{"compound": "Np1 S6 Sr2 Y1", "space_group": "No. 14", "method": "r²SCAN+rVV10", "cell volume per atom [A^3/atom]": 25.5}
{"compound": "Co1 Cu1 Ge2 Sr1", "space_group": "No. 119", "method": "r2SCAN", "cell volume per atom [A^3/atom]": 18.2}
{"compound": "Ba2Ir3Al9", "space_group": "C2/c", "method": "r2SCAN", "cell volume per atom [A^3/atom]": 18.7}
{"compound": "Br1 Ca1 Ga1 O2", "space_group": "No. 12", "method": "r2SCAN", "cell volume per atom [A^3/atom]": 17.0}
{"compound": "In4 Sn1", "space_group": "No. 12", "method": "r2SCAN", "cell volume per atom [A^3/atom]": 26.7}
{"compound": "O7 Sb1 Y3", "space_group": "No. 63", "method": "r2SCAN", "cell volume per atom [A^3/atom]": 13.2}
{"compound": "Y4Mg3Ga", "space_group": "P4/mmm", "method": "r2SCAN", "cell volume per atom [A^3/atom]": 26.3}
{"compound": "ZrCu2Ga2", "space_group": "I4/mmm", "method": "r2SCAN", "cell volume per atom [A^3/atom]": 15.4}
{"compound": "Co1 La2 Sr1", "space_group": "No. 160", "method": "r2SCAN", "cell volume per atom [A^3/atom]": 36.8}
{"compound": "Br10 Ir1 Y6", "space_group": "No. 2", "method": "r²SCAN+rVV10", "cell volume per atom [A^3/atom]": 30.9}
{"compound": "Cs2Mo2O7 (cesium dimolybdate)", "space_group": "No. 12", "method": "r²SCAN+rVV10", "cell volume per atom [A^3/atom]": 22.0, "experiment": "Cs2Mo2O7 (P21/c): volume = 19.39 Å³/atom (293 K, diffraction)"}
{"compound": "Ge1 La2 Sb1", "space_group": "No. 63", "method": "r²SCAN+rVV10", "cell volume per atom [A^3/atom]": 31.1}
{"compound": "Br4 Cu2 Fe1", "space_group": "No. 121", "method": "r²SCAN+U+rVV10", "cell volume per atom [A^3/atom]": 24.9}
{"compound": "MnRuAs4", "space_group": "P2/m", "method": "r2SCAN", "cell volume per atom [A^3/atom]": 17.2}
{"compound": "Ba1 Ce1 F8 Tl2", "space_group": "No. 47", "method": "r2SCAN", "cell volume per atom [A^3/atom]": 18.9}
{"compound": "Li2HoIO6", "space_group": "R-3", "method": "r2SCAN", "cell volume per atom [A^3/atom]": 11.4}